Simulation summary

GW (G0W0 from PBE) run on S (space group R-3) finished: calculated lowest direct bandgap = 3.413 eV
PW91 run on Hg4SiS6 (space group Cc) finished: calculated bandgap = 0.44 eV
PBE+D3(BJ) run on ordered In0.25Ga0.75Te0.25Se0.75 (space group P3m1), +3% uniaxial deformation along [11-20] finished: lattice parameter a = 3.907 Å, c-axis lattice parameter = 16.29 Å, crystallographic density Dx = 5.215 g cm⁻³, mean distance to the closest neighbouring atom = 2.543 Å, shortest In–neighbor distance in the first coordination shell = 2.616 Å, longest In–neighbour distance in the first coordination sphere = 2.790 Å
rVV10 run on Cu2HgSiO4 (space group P-3m1) (remark: doubtful: it includes the strain energy of another functional's geometry) finished: formation energy = -0.70 eV per atom
PBEsol run on GeSb2Se2Te2 (space group R-3m), at 4 GPa finished: lattice parameter a = 4.001 Å, c-axis lattice parameter = 37.14 Å, crystallographic density Dx = 7.057 g cm⁻³, mean distance to the closest neighbouring atom = 2.835 Å, shortest Te–neighbor distance in the first coordination shell = 2.829 Å, longest Te–neighbour distance in the first coordination sphere = 3.023 Å
LDA run on WSnTe4 (space group P3m1) finished: formation energy = 0.11 eV per atom
rev-vdW-DF2 run on Sr2Sn2As3Cl3 (space group Cm), under biaxial strain of -2.25% in the (100) plane finished: energy difference ΔE with respect to the unstrained lattice = 4.508 meV/atom, average in-plane normal stress (+ tensile, − compressive) = -1.104 GPa
PBEsol run on TaAl (space group R-3m) finished: density of states within about 0.2 eV of the Fermi energy = 0.636 states/eV per atom
GFN1-xTB (tight binding) run on W3MoSe8 (space group Pmm2), +2.4% uniaxial strain along [010] finished: cell volume per atom = 19.5 A^3/atom
PBEsol run on ordered Mg0.5Zn0.5O (space group P4/mmm), -3% uniaxial deformation along [100] finished: c-axis lattice parameter = 4.285 Å, crystallographic density Dx = 5.362 g cm⁻³, mean distance to the closest neighbouring atom = 2.098 Å, shortest Mg–neighbor distance in the first coordination shell = 2.098 Å, longest Mg–neighbour distance in the first coordination sphere = 2.142 Å, mean transverse strain ε_trans = 0.785 %
PBE+D3(BJ) run on RbAlPBr (space group Cc), under biaxial strain of +0.5% in the (100) plane finished: cell volume per atom = 31.1 A^3/atom
PBE run on ordered Si0.5Ge0.5 (space group R-3m) (remark: without LO-TO splitting) finished: highest-frequency Γ mode without LO–TO splitting = 469 cm^-1; vs experiment: Si0.5Ge0.5 (diamond-type random alloy, Fd-3m): highest zone-centre phonon 490 cm⁻¹ (film, 300 K, Raman scattering)